Simulation summary

Within SevenNet-0 (machine-learned potential), scandium substituting for calcium (site 1 of 3) in calcium metasilicate-walstromite (1 out of 6) is found to have an energy of substitution of 0.30 eV.
Within DFT (r2SCAN), Sc₄SbTeS₃ (Cm) is found to have a crystal density of 4.229 g/cm³, a mean nearest-neighbour (NN) spacing of 2.650 Å, a lattice parameter a of 12.94 Å, a length of lattice vector b of 3.826 Å, a unit cell dimension c of 9.491 Å and a β (conventional cell) of 118.6 degrees.
Sc₈Si₃Te₄Se (R3̄m) was studied in DFT (PBEsol), where its average DOS within approximately ±0.4 eV of the Fermi level equals 0.340 states/eV per atom.
calcium fluoride (CaF₂) (Fm3̄m) was studied in DFT (PBEsol), where its average volume per atom equals 13.3 A^3/atom. In the lab, CaF2 (Fm-3m) shows a volume of 13.59 Å³/atom (diffraction).
Tungsten substituting for nickel in nickel orthosilicate spinel (with 25% tungsten) was studied in LDA+U (remark: doubtful: the moment doesn't fit the electron count, so bands are partly filled on this k-mesh), where its total magnetic moment per cell equals 7.658 Bohr magnetons and its largest local magnetic moment (spin contribution) equals 1.845 Bohr magnetons.
Within DFT (PBEsol), Mg substituting for Sc in Sc4Os7Ge6 (Im-3m) (1 in 8) is found to have an energy of substitution of 2.05 eV.
Within DFT (PBEsol), the (100) surface of CoVS3 (P21/m) (17.5 Å film) (remark: doubtful: the average over energy may be far from the value at the Fermi level itself, and can even change the other way) is found to have an average DOS within approximately ±0.2 eV of the Fermi level of 0.598 states/eV per atom.
Within DFT (PBEsol), Fe₆PdNi₅(010) surface (Cmmm) (5.3 Å thick layer) is found to have a work function of 4.78 eV.
Within r2SCAN+D3(BJ)-ATM, Si substituting for As in Sr2SbSnAs (P-1) (1 in 6) (remark: doubtful: it includes the strain energy of another functional's geometry) is found to have an energy of substitution of 2.58 eV.
Within hybrid DFT (HSE06), UMnO₄ (Imma) is found to have a calculated gap between the highest occupied and lowest unoccupied levels of 1.080 eV and a largest local magnetic moment (spin contribution) of 4.447 Bohr magnetons.
Within DFT (PBEsol), silver substituting for palladium (next to 4 Al and 8 Pd) in TaPd₆Al (P4/mmm) (1 out of 24) is found to have an average DOS within approximately ±0.4 eV of the Fermi level of 0.350 states/eV per atom.
Within DFT (PBEsol), Mn substituting for Si (site 2 of 2) in 4H-SiC (P63mc) (1 in 16) is found to have a total magnetic moment per cell of 2.999 Bohr magnetons and a largest local magnetic moment (spin contribution) of 2.622 Bohr magnetons.